Simulation summary

As1 B2 Sb1 (R3m), at the lattice parameters of B2PSb / PBEsol / elastic Debye temperature θ_D: 568.2 K
rocksalt indium arsenide (Fm-3m) / PET-OMAD-S (machine-learned potential) / isotropic aggregate V_P: 3.858 km/s / aggregate shear-wave velocity V_S: 1.941 km/s / elastic Debye temperature θ_D: 229.1 K; vs measured: InAs (F-43m): longitudinal speed of sound = 4.28 km/s, transverse speed of sound = 2.35 km/s, Debye temperature = 249 K (bulk value)
NiAg (Pmma), spins alternating (010) planes / PBEsol+SOC (remark: doubtful) / magnetic moment per atom: 0.00 Bohr magnetons per atom
Ag1 Au1 Ga2 Te8 (P-1) / HSE06 / density of states N(E) averaged over approximately E_F ± 0.4 eV: 0.352 states/eV per atom
scandium monotelluride (P63/mmc) / PBEsol / density of states N(E) averaged over approximately E_F ± 0.2 eV: 0.551 states/eV per atom
C10H8Br2F2N2Pd (P-1) / r2SCAN+rVV10 / electron band mass: 2.28 mₑ
Nb6FeSb2 (P-62m) / r2SCAN+rVV10 / computed VBM–CBM gap: 0.00 eV
gold (P6/mmm) / HSE06 / volume per atom: 19.0 Å³ per atom; vs measured: Au (Fm-3m): volume = 16.96 Å³/atom (diffraction)
Co1 Cu2 Sc3 (P4/mmm) / TPSS / density of states N(E) averaged over approximately E_F ± 0.2 eV: 0.801 states/eV per atom / max. atomic spin moment m_s: 0.000 μ_B
Ga4 Sc1 Ta2 (I4/mmm) / HSE06 / bulk modulus K: 137 GPa
Ga1 O3 Sn1 (P-31m), at the lattice parameters of AlSnO3 / HSE06 / computed VBM–CBM gap: 3.47 eV
antimony pentoxide (Pbam) / PBEsol / heat of formation: -1.21 eV per atom; vs measured: Sb2O5 (cubic): formation enthalpy = -234.4 kcal/mol (298 K)
ordered CuInTe1.5S0.5 (C2), +1.6% axial strain in the [001] direction / GW (G₀W₀@HSE06) / computed VBM–CBM gap: 0.96 eV
inverse perovskite Ba3GeO (Pnma), +2.4% shear deformation between [001] and [100] / PBEsol / E_strain: 1.180 meV per atom / shear stress component: 0.529 GPa
Cs1 Ir1 S2 (R3m) / HSE06 / computed minimum direct energy gap: 2.486 eV / direction-averaged hole mass m_h (harmonic mean): 0.867 mₑ / G_VRH: 42.82 GPa / E_Hill: 108.2 GPa / elastic constant C11: 169.2 GPa / elastic constant C12: 53.79 GPa
As1 Se1 U1 (I4/mmm) / HSE06 / heat of formation: -1.49 eV per atom
Au3BiSe4 (I-42m) / r2SCAN+D3(BJ) / volume per atom: 27.4 Å³ per atom
Al1 As3 B2 (P63mc), at the lattice parameters of AlB2P3 / r2SCAN / mean nearest-neighbour distance: 2.051 Å / average distance from the As site to the atoms in its nearest-neighbour shell: 2.041 Å
Cl2 Hg1 O2 Pb2 (C2/m), under biaxial strain of +2.4% in the (010) plane / r2SCAN+rVV10 (remark: doubtful: two programs disagree under rev-vdW-DF2) / cell length c: 8.016 Å / d_min(Hg–first shell): 2.065 Å / longest Hg bond length in the first coordination shell: 2.065 Å
ordered CuBS0.5Se1.5 (P1) / MACE-MPA-0+D3(BJ) (machine-learned potential) / bulk modulus K: 101 GPa
TaRuFeIn (F-43m) / HSE12s / VRH Poisson's ratio: 0.246 / isotropic aggregate V_P: 5.721 km/s / aggregate shear-wave velocity V_S: 3.321 km/s / elastic Debye temperature θ_D: 444.9 K
Ge1 S6 Sn2 (R-3), at the lattice parameters of Sn2GeSe6 / HSE06 / computed VBM–CBM gap: 2.00 eV
Cd1 O7 Si2 Zr1 (C2), -3% axial strain in the [100] direction / evGW@r2SCAN / computed VBM–CBM gap: 6.85 eV
Al1 Cu3 Ga1 Hf2 Ni1 (P3m1), under biaxial strain of +1.5% in the (0001) plane / PBEsol / volume per atom: 14.9 Å³ per atom